Calculated properties

When GaIr3YGd in R3m (at 12 GPa) is calculated with r2SCAN, the net magnetic moment μ is 1.19 Bohr magnetons per atom. We ran HISS on Au5Cr in C2/m (remark: not the ground state) and found that its net magnetic moment μ is 0.77 Bohr magnetons per atom. When Fe2Pt5Ni in I4/mmm (-3.6% biaxial strain in the (001) plane) is calculated with r²SCAN+rVV10, the net magnetic moment μ is 1.19 Bohr magnetons per atom. We ran optB86b-vdW on OsCsF6 in R-3m and found that its net magnetic moment μ is 0.38 Bohr magnetons per atom. When CuC4N2H4Cl2 in C2/m is calculated with vdW-DF, the net magnetic moment μ is 0.08 Bohr magnetons per atom. When CrSnO2 in P63/mmc (+1.5% biaxial strain in the (11-20) plane, other dimensions held) is calculated with r²SCAN+rVV10, the net magnetic moment μ is 0.74 Bohr magnetons per atom. When CdCoNiPb in F-43m is calculated with r2SCAN, the net magnetic moment μ is 0.42 Bohr magnetons per atom. We ran HSE06 on PtMn3N in P-4m2 and found that its net magnetic moment μ is 0.00 Bohr magnetons per atom. We ran HSE06 on Ga2Ni3Mn in P-3m1 and found that its net magnetic moment μ is 1.01 Bohr magnetons per atom. We ran HSE06 on CrCdGaF6 in P312 and found that its net magnetic moment μ is 0.33 Bohr magnetons per atom. We ran r²SCAN+rVV10 on L12 Pt3Mn in Pm-3m and found that its net magnetic moment μ is 1.15 Bohr magnetons per atom. Experiment gives it a saturation moment per atom of 1.03 μB (Cu3Au type, 77 K). When IrCoTa2Zr2Si4 in C222 is calculated with MGGAC, the net magnetic moment μ is 0.19 Bohr magnetons per atom. We ran PBEsol on PdFeMn2 in Pmm2 (at 4 GPa) (remark: doubtful) and found that its net magnetic moment μ is 0.27 Bohr magnetons per atom. When Cu4InEr in F-43m (on the lattice of ErAuCu4) is calculated with WC, the net magnetic moment μ is 0.44 Bohr magnetons per atom. We ran r²SCANh on CrTiSi3C5 in P3m1 (+1% biaxial strain in the (0001) plane) and found that its net magnetic moment μ is 0.20 Bohr magnetons per atom. When Mn2RuC6N6 in P-31m is calculated with PBEsol+SOC (remark: not the ground state), the net magnetic moment μ is 0.67 Bohr magnetons per atom. When D03 GaMn3 in Fm-3m is calculated with PBEsol (remark: not the ground state), the net magnetic moment μ is 0.74 Bohr magnetons per atom. Experimentally, GaMn3 (cubic D0_3, Fm-3m) has a saturation moment per atom of 0.133 μB (film, 300 K, on V-buffered MgO, possible atomic disorder). When CrSiTe3 in R-3 (+2.4% uniaxial strain along [1-100]) is calculated with rVV10, the net magnetic moment μ is 0.60 Bohr magnetons per atom. Measurements on unstrained CrSiTe3 (layered van der Waals honeycomb, R-3) find a saturation moment per atom of 0.6 μB (single crystal, 2 K, isothermal magnetization). We ran PBEsol on Fe9Ge in C2/m (at 10 GPa) and found that its net magnetic moment μ is 1.78 Bohr magnetons per atom. We ran HSE06 on Co8Pd in I4/mmm (remark: doubtful: it relaxed to a cell whose proportions differ from the given one's by over 8%) and found that its net magnetic moment μ is 1.82 Bohr magnetons per atom. We ran r2SCAN on CoPt2Pd in P4/mmm and found that its net magnetic moment μ is 0.77 Bohr magnetons per atom. When Co4WMoAl6 in I4/mmm is calculated with HSE06, the net magnetic moment μ is 0.25 Bohr magnetons per atom. When Ga3Co2Nb3 in P-62m is calculated with r2SCAN, the net magnetic moment μ is 0.27 Bohr magnetons per atom. When AlCu2Ni in F-43m (on the lattice of PtCu2Al) is calculated with AM05, the net magnetic moment μ is 0.00 Bohr magnetons per atom. When OsNaF6 in R-3 is calculated with HSE06, the net magnetic moment μ is 0.38 Bohr magnetons per atom. We ran AM05+U on MnLa2O4 in I4/mmm and found that its net magnetic moment μ is 0.00 Bohr magnetons per atom. We ran r2SCAN on IrAgNiCo in Pmm2 and found that its net magnetic moment μ is 0.92 Bohr magnetons per atom. When PbTiZrO2 in Cmcm is calculated with PBEsol+SOC, the net magnetic moment μ is 0.12 Bohr magnetons per atom. When PdNi2Pt6Co3 in P-1 is calculated with PBEsol, the net magnetic moment μ is 0.77 Bohr magnetons per atom. When CuAgF6 in R-3 is calculated with AM05 (remark: doubtful: a missing or small moment may come from starting with too little spin, or none), the net magnetic moment μ is 0.00 Bohr magnetons per atom. When V3Ba2O9 in P21 (+0.5% biaxial strain in the (001) plane) is calculated with HSE06, the net magnetic moment μ is 0.07 Bohr magnetons per atom. We ran r2SCAN on FeCo2 in C2/c and found that its net magnetic moment μ is 2.04 Bohr magnetons per atom.